Simulation summary

Within LDA, chalcopyrite AgFeSe$_2$ in I-42d (remark: in its own antiferromagnetic order) is found to have a net moment of 0.0 μB per atom.

Within optB88-vdW, AlB2-type VB2 in P6/mmm is found to have a net moment of 0.0 μB per atom.

orthorhombic La4310 in Cmce was studied in r2SCAN+U, where its net moment equals 0.2 μB per atom.

CeSn$_3$ in Pm-3m was studied in rev-vdW-DF2 (remark: in its own antiferromagnetic order), where its net moment equals 0.0 μB per atom.

GdIn$_3$ in Pm-3m was studied in HSE06 (remark: in its own antiferromagnetic order), where its net moment equals 0.0 μB per atom.

Within r2SCAN, dicalcium cuprate in Immm (remark: in its own antiferromagnetic order) is found to have a net moment of 0.0 μB per atom.

Within r2SCAN, CsCl-type LuPd is found to have a net moment of 0.0 μB per atom.

La$_3$Ni in Pnma was studied in HSEsol, where its net moment equals 0.0 μB per atom.

Within BEEF-vdW, LuCo$_3$ in R-3m is found to have a net moment of 0.9 μB per atom.

Within BLYP, EuCdGeSe$_4$ in Ama2 (remark: in its own antiferromagnetic order) is found to have a net moment of 0.0 μB per atom.

spinel cadmium chromite was studied in r2SCAN0, where its net moment equals 0.9 μB per atom.

TlAgSe2 in P-31m was studied in r2SCAN+rVV10, where its net moment equals 0.0 μB per atom.

Within revTPSS, L12-ordered CoPt$_3$ is found to have a net moment of 0.7 μB per atom. Measurements on it find a saturation moment per atom of 0.61 μB.

Within r2SCAN, tetragonal diiron boride in I4/mcm is found to have a net moment of 1.6 μB per atom. Experimentally, it has a saturation moment per atom of 1.27 μB (CuAl2 type).

TaNi3 in P21/m was studied in vdW-DF-cx, where its net moment equals 0.0 μB per atom.

C15 LaRh$_2$ was studied in PBE, where its net moment equals 0.0 μB per atom.